DFT results

compound, symmetry, system, method, remark, result, experiment
AgTl2GaF6, "P-3m1, No. 164", -, PBEsol, doubtful, hole mass (harmonic mean over directions) 8.655 m_e, -
C40 VSi2, -, -, AM05, -, density of states within about 0.4 eV of the Fermi level 0.470 states/eV per atom, -
Ba2SiGeO6, "P2_1, No. 4", -, r2SCAN, doubtful: this method may have relaxed the cell to another structure than the given one, static permittivity 10.4, -
Ga2Al2P3Sb, "R3m, No. 160", +2.25% shear strain between [0001] and [1-100], PBEsol, -, energy relative to the unstrained cell 1.218 meV/atom; shear stress 0.787 GPa, -
TiGe2, "P6_222, No. 180", -, r2SCAN, -, volume 15.8 Å³ per atom, TiGe2 (Fddd): volume = 15.97 Å³/atom (diffraction)
Rb2SnGeSbBi, "Cm, No. 8", -, HISS, -, volume 37.2 Å³ per atom, -
RuSn2, "I4/mcm, No. 140", -, PET-OMAD-S (machine-learned potential), -, lowest optical phonon at the zone centre (negative if imaginary) 79.24 cm⁻¹, -
BaAg2ZnSn, "Imm2, No. 44", -, HSE06, -, theoretical band gap 0.00 eV, -
Cu2InScO4, "P2/m, No. 10", on the lattice of Cu2InAlO4, HSE06, -, theoretical smallest direct gap 3.251 eV, -
Y4Se3SCl4, "Fmm2, No. 42", -, r²SCAN+D3(BJ), doubtful, mean electron mass 1.49 electron masses, -
α-SnSe, "Pnma, No. 62", +1.6% uniaxial strain along [100], rVV10, -, volume 29.2 Å³ per atom, unstrained SnSe (Fm-3m): volume = 27.27 Å³/atom (diffraction)
InB3Sb2As2, "Amm2, No. 38", "-4.5% biaxial strain in the (001) plane, other dimensions held", MACE-MPA-0 (machine-learned potential), without LO-TO splitting, top optical phonon 522 cm⁻¹, -